Simulation summary

GaRuMg [Cmcm, No. 63] / r2SCAN / lattice parameter along the a axis 4.398 Å / unit cell dimension c 4.481 Å / calculated density 6.921 g cm⁻³ / mean nearest-neighbour distance 2.543 Å
3R-AgScO2 / r2SCAN / lattice parameter along the a axis 3.213 Å / unit cell dimension c 18.62 Å / calculated density 5.532 g cm⁻³ / mean nearest-neighbour distance 2.086 Å [lab value: a = 3.211, c = 18.538 Å (3-layer polytype, powder)]
In6CuSb2 [P-62m, No. 189] / r2SCAN / lattice parameter along the a axis 7.848 Å / unit cell dimension c 4.305 Å / calculated density 7.203 g cm⁻³ / mean nearest-neighbour distance 2.919 Å
ilmenite-type ZnSiO3 [R-3] / PBEsol / lattice parameter along the a axis 4.765 Å / unit cell dimension c 13.78 Å / calculated density 5.201 g cm⁻³ / mean nearest-neighbour distance 1.819 Å [lab value: a = 4.746, c = 13.757 Å (ilmenite), density = 5.253 g/cm³ (ilmenite, X-ray density, powder X-ray diffraction)]
GaAlIn2S4 [C2, No. 5], at 2 GPa / PBEsol / lattice parameter along the a axis 9.666 Å / length of lattice vector b 7.636 Å / unit cell dimension c 5.924 Å / calculated density 4.406 g cm⁻³ / mean nearest-neighbour distance 2.445 Å / minimum first-shell coordination distance d_min of Al 2.261 Å
ZnZr4Hf [P4/mmm, No. 123] / r2SCAN / lattice parameter along the a axis 3.220 Å / unit cell dimension c 12.51 Å / calculated density 7.793 g cm⁻³ / mean nearest-neighbour distance 3.040 Å / minimum first-shell coordination distance d_min of Zn 2.907 Å / longest Zn–neighbour distance in the first coordination sphere 3.220 Å
Al5In3PAs7 [R3m, No. 160] / r2SCAN / lattice parameter along the a axis 4.104 Å / unit cell dimension c 80.78 Å / calculated density 4.375 g cm⁻³ / mean nearest-neighbour distance 2.487 Å
Si3C2Ge [C222, No. 21], at 6 GPa / r2SCAN / lattice parameter along the a axis 4.674 Å / length of lattice vector b 13.98 Å / unit cell dimension c 4.716 Å / calculated density 3.898 g cm⁻³ / mean nearest-neighbour distance 1.980 Å / minimum first-shell coordination distance d_min of Ge 2.228 Å
Ir2RbCs3Cl2Br10 [Pmm2, No. 25], at 4 GPa / r2SCAN / lattice parameter along the a axis 7.031 Å / length of lattice vector b 7.048 Å / unit cell dimension c 10.11 Å / calculated density 5.762 g cm⁻³ / mean nearest-neighbour distance 2.674 Å / minimum first-shell coordination distance d_min of Cs 3.517 Å
C24H20Si [P-421c, No. 114], -0.5% biaxial strain in the (110) plane / HSE06+D3 / lattice parameter along the a axis 11.38 Å / unit cell dimension c 6.742 Å / calculated density 1.279 g cm⁻³ / mean nearest-neighbour distance 1.129 Å / minimum first-shell coordination distance d_min of H 1.082 Å / longest H–neighbour distance in the first coordination sphere 1.085 Å [lab value: unstrained C24H20Si (P-421c): a = 11.448, c = 7.064 Å (293 K, diffraction)]
PtSCl2 [P-1, No. 2], -1.2% biaxial strain in the (100) plane / r2SCAN+rVV10 / lattice parameter along the a axis 4.068 Å / length of lattice vector b 6.436 Å / unit cell dimension c 7.401 Å / calculated density 5.496 g cm⁻³ / mean nearest-neighbour distance 2.194 Å / minimum first-shell coordination distance d_min of Cl 2.076 Å
Sn3Ta2Te10 [P-3m1, No. 164] / r2SCAN+rVV10 / lattice parameter along the a axis 3.966 Å / unit cell dimension c 33.83 Å / calculated density 7.184 g cm⁻³ / mean nearest-neighbour distance 2.889 Å